PbO2 (P42/mnm): calculated and measured properties

Band gap. Calculations give 1.72 eV with rSCAN, 1.14 eV with GGA-PBEsol and 1.09 eV with PW91. Experiment gives 1.7 eV (optical gap, β).

Volume. Calculations give 16.75 Å³/atom with CHGNet 0.3.0 (machine-learned potential), 15.65 Å³/atom with GGA-PBEsol and 16.21 Å³/atom with PW91. In the lab it is 13.87 Å³/atom (diffraction) and 13.88 Å³/atom (diffraction).

Lattice constant a. Calculations give 4.379 Å with GGA-PBEsol. Experiment gives 4.961 Å (β, rutile structure, powder diffraction) and 4.93 Å (rutile).

Density. Calculations give 8.46 g/cm³ with GGA-PBEsol. In the lab it is 9.4 g/cm³ (298 K) and 9.38 g/cm³ (given as specific gravity).

Lattice constant c. Calculations give 4.897 Å with GGA-PBEsol. In the lab it is 3.385 Å (β, rutile), 3.374 Å (plattnerite), 3.379 Å (rutile) and 3.388 Å (diffraction).